{"formula": "CSi3", "sg": "P-4m2, #115", "xc": "r2SCAN", "average volume per atom [Å³ per atom]": 14.7}
{"formula": "Zr2TiC2", "sg": "P4/mbm, #127", "xc": "PBEsol", "calculated bandgap [eV]": 0.00}
{"formula": "α-plumbic oxide", "sg": "Pbcn, #60", "case": "-1.6% uniaxial deformation along [001]", "lab value": "PbO2 (Pbcn): a = 4.947, b = 5.951, c = 5.497 Å (diffraction, on the paper's own axes); unstrained PbO2 (α (columbite type), Pbcn): density = 9.75 g/cm³", "xc": "r2SCAN", "unit cell dimension a [angstrom]": 5.102, "lattice constant b [angstrom]": 5.964, "length of lattice vector c [angstrom]": 5.401, "mass density [g/cm^3]": 9.668, "mean nearest-neighbour distance [angstrom]": 2.138, "smallest first-neighbour distance of oxygen [angstrom]": 2.138}
{"formula": "CsRbAgBi", "sg": "Amm2", "xc": "r2SCAN", "bulk modulus [GPa]": 14}
{"formula": "Nb7C2N5", "sg": "Immm, #71", "case": "-2% equibiaxial strain in (010)", "xc": "r2SCAN", "DOS within ~0.4 eV of EF [states/eV per atom]": 0.414, "strain energy per atom [meV per atom]": 19.93, "average of the two in-plane principal stresses (tension taken as positive) [GPa]": -15.13}
{"formula": "Mn3Co4Ga", "sg": "P4/mmm, #123", "xc": "PBEsol", "DOS within ~0.4 eV of EF [states/eV per atom]": 0.679, "spin polarization around the Fermi energy [%]": 72.31, "maximum spin magnetic moment on a single atom [μ_B]": 2.833}
{"formula": "In3Ga4BP8", "sg": "P3m1, #156", "xc": "PET-OMAD-S (machine-learned potential)", "lowest optical-branch frequency at the BZ center (negative for an imaginary mode) [1/cm]": 31.14}
{"formula": "Fe7Co", "sg": "I4/mmm, #139", "xc": "SevenNet-0 (machine-learned potential)", "bulk modulus [GPa]": 94}
{"formula": "TiC", "sg": "P63/mmc", "case": "at 6 GPa", "xc": "LDA", "DOS within ~0.2 eV of EF [states/eV per atom]": 0.259, "average vF [10⁵ m/s]": 4.277}
{"formula": "Mn4WIn3", "sg": "P4/mmm", "case": "on the lattice of Ti4WIn3", "xc": "PBEsol", "DOS within ~0.2 eV of EF [states/eV per atom]": 0.886, "spin polarization around the Fermi energy [%]": -48.08, "maximum spin magnetic moment on a single atom [μ_B]": 3.396}
{"formula": "La2Fe2O3S2", "sg": "I4/mmm, #139", "case": "-1.2% uniaxial deformation along [110]", "xc": "r2SCAN", "remark": "doubtful: the average over energy may be far from the value at the Fermi level itself, and can even change the other way", "DOS within ~0.2 eV of EF [states/eV per atom]": 0.255}
{"formula": "Ag2Ni", "sg": "P-3m1", "xc": "r2SCAN", "average volume per atom [Å³ per atom]": 15.0}
{"formula": "TiCo4Pt", "sg": "F-43m, #216", "case": "-1% equibiaxial strain in (111)", "xc": "PBEsol", "calculated bandgap [eV]": 0.00}
{"formula": "Hf3SnSe7Te", "sg": "P3m1, #156", "case": "+0.8% equibiaxial strain in (0001)", "xc": "r2SCAN+rVV10", "remark": "doubtful: the average over energy may be far from the value at the Fermi level itself, and can even change the other way", "DOS within ~0.4 eV of EF [states/eV per atom]": 0.130}
{"formula": "Co2CuAl3", "sg": "P4/mmm, #123", "case": "-0.75% equibiaxial strain in (100)", "xc": "AM05", "calculated bandgap [eV]": 0.00}
{"formula": "rutile tin(IV) oxide", "sg": "P4_2/mnm, #136", "case": "-2.25% equibiaxial strain in (100)", "xc": "TASK", "direction-averaged hole mass mh (harmonic mean) [m0]": 1.504}
{"formula": "uranium boron carbide", "sg": "Cmcm, #63", "lab value": "a = 3.593, b = 11.989, c = 3.347 Å (295 K, on the paper's own axes)", "xc": "r2SCAN", "unit cell dimension a [angstrom]": 3.619, "lattice constant b [angstrom]": 11.91, "length of lattice vector c [angstrom]": 3.291, "mass density [g/cm^3]": 12.21, "mean nearest-neighbour distance [angstrom]": 1.828, "smallest first-neighbour distance of boron [angstrom]": 1.575}
{"formula": "TaCoSe2", "sg": "P2_1/c, #14", "case": "pressurized to 6 GPa", "xc": "rev-vdW-DF2", "unit cell dimension a [angstrom]": 7.213, "lattice constant b [angstrom]": 5.924, "length of lattice vector c [angstrom]": 7.476, "mass density [g/cm^3]": 9.447, "mean nearest-neighbour distance [angstrom]": 2.419, "average Se-site bond length (first coordination sphere) [angstrom]": 2.543}
{"formula": "Ba2CoPO6", "sg": "Fm-3m, #225", "case": "AFM stacking of FM (001) layers", "xc": "PBEsol+SOC", "magnetic moment per atom [μB/atom]": 0.00}
{"formula": "C6H16Al2Cl4N2", "sg": "P-1, #2", "case": "-1% uniaxial deformation along [010]", "xc": "r2SCAN+D3(BJ)", "calculated bandgap [eV]": 6.11}
{"formula": "PtPdSi", "sg": "P4/nmm, #129", "xc": "LAK", "calculated bandgap [eV]": 0.00}
{"formula": "Mg4CuGa", "sg": "I422, #97", "xc": "PBEsol", "enthalpy of formation [eV per atom]": -0.12}
{"formula": "Ni5Co2Pt4", "sg": "Cm, #8", "xc": "HSE06", "DOS within ~0.4 eV of EF [states/eV per atom]": 0.345, "spin polarization around the Fermi energy [%]": -39.81, "maximum spin magnetic moment on a single atom [μ_B]": 2.308}
{"formula": "lutetium sesquisulfide", "sg": "Pnma, #62", "case": "+2% uniaxial deformation along [001]", "xc": "r2SCAN", "longest S–neighbour distance in the first coordination sphere [angstrom]": 2.808, "average transverse strain [%]": -0.586}